Simulation summary

| Compound | Space group | System | Method | Remark | Result | measured |
|---|---|---|---|---|---|---|
| GdPd2In | Fm-3m | (001) in-plane biaxial strain of +2% | r²SCAN | - | density of states within about 0.2 eV of the Fermi level 0.550 states/eV per atom; mean Fermi velocity 6.331 10⁵ m/s; spin polarisation near the Fermi level 1.07 %; largest spin moment on one atom 7.119 μB; energy relative to the unstrained cell 5.235 meV/atom; mean in-plane stress, positive in tension 2.291 GPa | - |
| InGaN2 | P-4m2 | at 10 GPa | MGGAC | - | computed band gap 1.1 eV | In0.5Ga0.5N (alloy, wurtzite, P63mc): band gap = 1.75 eV (film, 295 K, optical absorption) |
| ScIn2Al | I-4m2 | - | r²SCAN-L | - | volume 21 Å³ per atom | - |
| ZrPtZn2 | Cmcm | - | LDA | - | computed band gap 0.0 eV | - |
| MgZn4Se4Te | Cm | - | r²SCAN+D3(BJ)-ATM | - | mean electron effective mass 0.14 electron masses | - |
| ordered Hf0.5Ti0.5Al | P4/mmm | - | HSE06 | - | formation energy -0.4 eV per atom | - |
| Ge2STeSe2 | Cm | - | RPA@r²SCAN | doubtful: it includes the strain energy of another functional's geometry | energy of mixing from Ge2SSe3 and Ge2STe3 in the Cm structure 4.200 meV/atom | - |
| Mg5SSeTe3 | R3m | uniaxial [0001] strain of +1.6% | PBEsol | - | lowest optical phonon at the zone centre (negative if imaginary) 25.99 cm⁻¹; mean electronic relative permittivity 5.285; long-wavelength refractive index (mean over directions) 2.299; birefringence (extraordinary less ordinary index) -0.005 | - |